Computed values

Cs15Ca16CrI16Br32 (Fmm2) was studied in r2SCAN0 (remark: the magnetic order is undecided), where its maximum local magnetic moment equals 4.10 μB and its volume magnetization μ_0M equals 0.02 T. Within r2SCAN, CsHf2N3 (No. 164) is found to have a shear modulus of 79 GPa and an E-modulus of 200 GPa. A F-site vacancy (V_F) in CdF3Na3O (No. 123) was studied in the study of a defect in DD-RSH-CAM (with r2SCAN+rVV10's lattice and size correction), where its E_C − E_D (DD-RSH-CAM) equals 1.20 eV and its DD-RSH-CAM energy separation between the deepest fluorine vacancy level and the closer band edge equals 1.20 eV. Within r2SCAN, KMgBi (P63/mmc) is found to have an E_f of -0.51 eV per atom. Within HSE06, as a correction to r2SCAN+rVV10, the (010) surface of BeZnAsI (Pna21) (remark: about 0.3 eV less on a face of like energy; a learned potential puts a cut that couldn't be used 0.06 J/m² lower) is found to have an IP_HSE06 of 6.05 eV and a HSE06 electron affinity of 3.02 eV. VMoO5 (Pnma) was studied in r2SCANh, where its atomic volume equals 13.2 A^3/atom. Experimentally, VMoO5 (P4/n) has a volume of 13.30 Å³/atom (diffraction). Ni2GeSi (Pmn21) was studied in LDA, where its incompressibility equals 181 GPa. SrLaTe2 (P4/mmm) was studied in r2SCAN+rVV10, where its shear modulus equals 27 GPa and its E-modulus equals 68 GPa. Within PBE0, HfO6TaY (No. 19) is found to have an E_g (PBE0) of 6.58 eV. Within r2SCAN, the (111) surface plane of scandium digermanide (ScGe2) (No. 63) is found to have a surface energy per unit area of 0.95 J m-2. C3Ca20O42Si8 (No. 1) was studied in HSE06, where its calculated E_g equals 4.21 eV. Within r2SCAN, V7Te (Pm-3) is found to have a net magnetic moment μ of 0.06 μ_B/atom.